First-principles data

Q: What does revTPSS give for NbSi6Ta2 (C222) (lattice parameters set to NbV2Si6 values)?
A: The DOS within ~0.2 eV of E_F is 0.355 states/eV per atom.

Q: What does GGA-PBEsol give for InSc2 (P63/mmc)?
A: The DOS within ~0.2 eV of E_F is 1.435 states/eV per atom.

Task: estimate the GGA-PBE result for Nb3P4Ta (C2/m).
Answer: DOS within ~0.2 eV of E_F 0.716 states/eV per atom

Task: estimate the GGA-PBE result for Ru3Ir2Co (P-3m1) (+1.5% uniaxial strain along [0001], other dimensions held).
Answer: DOS within ~0.2 eV of E_F 1.075 states/eV per atom, spin polarisation near the Fermi level -9.52 % and maximum atom-resolved spin moment 1.374 μ_B

Q: What does LDA give for BaTaO3 (Pm-3m) (+2% biaxial strain in the (111) plane)?
A: The DOS within ~0.2 eV of E_F is 0.226 states/eV per atom, the E_strain is 9.764 meV/atom and the mean in-plane stress σ_∥ (positive = tensile) is 6.072 GPa.

Q: What does PBE+D3(BJ) give for 3R-S2Ta?
A: The DOS within ~0.2 eV of E_F is 0.735 states/eV per atom and the mean magnitude of the group velocity on the Fermi surface is 2.768 10⁵ m/s.

Q: What does LDA give for AlLa2O6Ru (P4/mmm) (under 3 GPa pressure)?
A: The DOS within ~0.2 eV of E_F is 0.345 states/eV per atom.

Q: What does AM05 give for CoCu (P63/mmc) (+1.5% biaxial strain in the (0001) plane)?
A: The DOS within ~0.2 eV of E_F is 1.044 states/eV per atom, the mean magnitude of the group velocity on the Fermi surface is 3.026 10⁵ m/s, the spin polarisation near the Fermi level is -66.85 % and the maximum atom-resolved spin moment is 1.533 μ_B.

Task: estimate the GGA-PBE result for WMo (Cmmm) (+2% biaxial strain in the (010) plane, other dimensions held).
Answer: DOS within ~0.2 eV of E_F 0.556 states/eV per atom, mean magnitude of the group velocity on the Fermi surface 7.343 10⁵ m/s, E_strain 23.79 meV/atom and mean in-plane stress σ_∥ (positive = tensile) 11.65 GPa

Q: What does revTPSS give for CrN2Nb (P4/mmm) (lattice parameters set to NbVN2 values)?
A: The DOS within ~0.2 eV of E_F is 0.432 states/eV per atom, the mean magnitude of the group velocity on the Fermi surface is 6.213 10⁵ m/s, the spin polarisation near the Fermi level is -1.05 % and the maximum atom-resolved spin moment is 2.352 μ_B.

Task: estimate the r²SCAN result for L10 ZnPd (P4/mmm) (on the lattice of FePd).
Answer: DOS within ~0.2 eV of E_F 0.261 states/eV per atom and mean magnitude of the group velocity on the Fermi surface 10.33 10⁵ m/s

Task: estimate the r²SCAN+rVV10 result for CsCl-type AlIr (remark: doubtful).
Answer: DOS within ~0.2 eV of E_F 0.229 states/eV per atom

Task: estimate the TPSS result for Al6Cu2Rh (C2/m) (under 15 GPa pressure) (remark: doubtful).
Answer: DOS within ~0.2 eV of E_F 0.257 states/eV per atom

Task: estimate the GGA-PBEsol result for W3GeSi5 (Fmm2) (at 7.5 GPa) (remark: doubtful).
Answer: DOS within ~0.2 eV of E_F 0.089 states/eV per atom

Task: estimate the GGA-PBEsol result for MoSi6VZr (P2) (-0.8% equibiaxial strain in (001)).
Answer: DOS within ~0.2 eV of E_F 0.359 states/eV per atom, E_strain 2.415 meV/atom and mean in-plane stress σ_∥ (positive = tensile) -3.503 GPa

Q: What does LDA give for a sheet of Ge3S2Te3Se (on the lattice of Sn3S2Te3Se) (remark: doubtful)?
A: The DOS within ~0.2 eV of E_F is 0.280 states/eV per atom.

Q: What does GGA-PBEsol give for Cu5Lu (F-43m) (+2% equibiaxial strain in (001))?
A: The DOS within ~0.2 eV of E_F is 0.525 states/eV per atom, the E_strain is 4.334 meV/atom and the mean in-plane stress σ_∥ (positive = tensile) is 2.861 GPa.

Task: estimate the GGA-PBEsol result for cubic BaMoO3 (-1% equibiaxial strain in (110)) (remark: doubtful: the k-mesh, or the interpolation on it, may be too coarse).
Answer: DOS within ~0.2 eV of E_F 0.367 states/eV per atom

Task: estimate the GGA-PBE result for B2TaV (R-3m) (lattice parameters set to TaVC2 values).
Answer: DOS within ~0.2 eV of E_F 0.229 states/eV per atom and mean magnitude of the group velocity on the Fermi surface 4.950 10⁵ m/s

Q: What does MS2 give for IrNiGeSi (Pmc21) (+2.4% uniaxial strain along [001])?
A: The DOS within ~0.2 eV of E_F is 0.356 states/eV per atom.

Task: estimate the LAK result for C5HfTa4 (Immm) (uniaxial strain ∥ [001]: +1%, transverse dimensions constant).
Answer: DOS within ~0.2 eV of E_F 0.249 states/eV per atom

In the lab, CoFe (ordered CsCl type, Pm-3m) shows an ordered moment of 3.05 μB (for Fe, approximate).
Task: estimate the GGA-PBEsol result for CoFe (R-3m).
Answer: DOS within ~0.2 eV of E_F 1.420 states/eV per atom, mean magnitude of the group velocity on the Fermi surface 2.681 10⁵ m/s, spin polarisation near the Fermi level -11.85 % and maximum atom-resolved spin moment 2.161 μ_B

Q: What does GGA-PBEsol give for TiMo3N4 (P2/m) (-2.4% biaxial strain in the (100) plane)?
A: The DOS within ~0.2 eV of E_F is 0.413 states/eV per atom, the E_strain is 27.80 meV/atom and the mean in-plane stress σ_∥ (positive = tensile) is -19.29 GPa.

Q: What does LDA give for CdLiPdSn (F-43m)?
A: The DOS within ~0.2 eV of E_F is 0.244 states/eV per atom and the mean magnitude of the group velocity on the Fermi surface is 10.39 10⁵ m/s.

Q: What does LDA give for LuPd2 (I4/mmm)?
A: The DOS within ~0.2 eV of E_F is 0.592 states/eV per atom.

Task: estimate the GGA-PBEsol result for a 2D form of Te4TiZr (+1.5% equibiaxial in-plane strain).
Answer: DOS within ~0.2 eV of E_F 0.379 states/eV per atom, E_strain 1.830 meV/atom and mean in-plane stress (σ_xx + σ_yy)/2 (negative in compression) 0.737 N/m

Q: What does GGA-PBEsol give for Co3Ni3W2 (Amm2)?
A: The DOS within ~0.2 eV of E_F is 0.785 states/eV per atom.

Task: estimate the GGA-PBEsol result for Ti2Nb2CN3 (Pmmm) (+2% biaxial strain in the (100) plane) (remark: doubtful: the k-mesh, or the interpolation on it, may be too coarse).
Answer: DOS within ~0.2 eV of E_F 0.403 states/eV per atom

In the lab, unstrained MnO2 (P42/mnm) shows an ordered moment of 2.34 μB (for Mn).
Task: estimate the GGA-PBEsol result for β-MnO2 (P42/mnm) (under uniaxial strain of +0.75% in the [110] direction).
Answer: DOS within ~0.2 eV of E_F 0.247 states/eV per atom, maximum atom-resolved spin moment 2.163 μ_B, E_strain 0.725 meV/atom and stress along the uniaxial loading direction (positive for tension) 3.460 GPa

Q: What does GGA-PBEsol give for Ti2InN (P63/mmc)?
A: The DOS within ~0.2 eV of E_F is 0.553 states/eV per atom.

Task: estimate the GGA-PBE result for Au2BiSb (P4/mmm).
Answer: DOS within ~0.2 eV of E_F 0.532 states/eV per atom and mean magnitude of the group velocity on the Fermi surface 8.302 10⁵ m/s

Q: What does r²SCAN give for TiNb3CN3 (P4/mmm) (+1% biaxial strain in the (001) plane) (remark: doubtful: the k-mesh, or the interpolation on it, may be too coarse)?
A: The DOS within ~0.2 eV of E_F is 0.492 states/eV per atom.